DFT results

compound	space group	case	theory	remark	result	expt.
Sc<sub>2</sub>Hf<sub>2</sub>O<sub>7</sub>	C2/m, #12	at the lattice parameters of In<sub>2</sub>Hf<sub>2</sub>O<sub>7</sub>	G0W0+BSE	-	E<sub>b</sub> (lowest direct exciton) 0.994 eV; lowest bright exciton energy 5.515 eV; n(589 nm) with excitonic effects 2.024	-
Pb<sub>2</sub>HfSnO<sub>6</sub>	Imm2, #44	-	r2SCAN	-	electron band mass 0.39 m₀	-
BaSrPtBr	P2<sub>1</sub>/m, #11	-	HSEsol	-	theoretical electronic band gap 0.00 eV	-
SrZnO<sub>2</sub>	R-3m, #166	-	PBEsol	-	theoretical electronic band gap 2.38 eV	SrZnO2 (Pnma): band gap 3.95 eV (nanostructure, optical absorption edge)
Ag<sub>6</sub>AsPS<sub>8</sub>	Pm, #6	-1.6% [100] uniaxial strain	PBEsol	-	strain-induced change in total energy 0.823 meV atom⁻¹; longitudinal stress in uniaxial tension (+) or compression (−) -0.634 GPa	-
La<sub>4</sub>SeO	Cm, #8	-	r2SCAN	-	DOS within ~0.4 eV of E<sub>F</sub> 1.063 states/eV per atom; ΔE<sub>mix</sub> vs. P63mc La<sub>2</sub>O and P63mc La<sub>2</sub>Se 55.86 meV atom⁻¹	-
zinc-blende BeSe	F-43m	+1.2% biaxial strain in the (111) plane	r2SCAN	-	strain-induced change in total energy 2.840 meV atom⁻¹; mean in-plane normal stress in the tension-positive convention 2.222 GPa	-
rutile SnO2	P42/mnm	+0.75% biaxial strain in the (100) plane	r2SCAN	-	min. optical phonon freq. at Γ (imag. as negative) 123.2 cm⁻¹; average κ<sub>L</sub> at 300 K 44.00 W/(m K); κ<sub>lat</sub> ⊥ c at 300 K 37.55 W/(m K); lattice thermal conductivity in the c direction at 300 K 56.90 W/(m K); Tr(κ<sub>L</sub>)/3 at 300 K with zero isotopic mass variance 46.46 W/(m K)	unstrained SnO2 (P42/mnm): thermal conductivity 30.4 W/(m K) (328 K); unstrained SnO2 (rutile, P42/mnm): thermal conductivity 55 W/(m K) (in the basal plane); unstrained SnO2 (tetragonal, P42/mnm): thermal conductivity 51.4 W/(m K) (single crystal, along c, 298 K, laser flash)
Ge<sub>3</sub>C	P3m1, #156	-	PET-OMAD-S (machine-learned potential)	-	formation energy per atom 0.97 eV/atom	-
Ti2PdNi3Al2	P-4m2	-	PBEsol	without LO-TO splitting	top zone-centre optical mode 343 cm⁻¹	-
Zn<sub>3</sub>V<sub>2</sub>O<sub>8</sub>	P-1, #2	-	PBEsol	-	cell volume per atom 12.3 A^3/atom	-
Ti<sub>2</sub>TaW<sub>5</sub>	C2/m, #12	(001)-plane biaxial strain: +3%	PBEsol	without LO-TO splitting	top zone-centre optical mode 291 cm⁻¹	-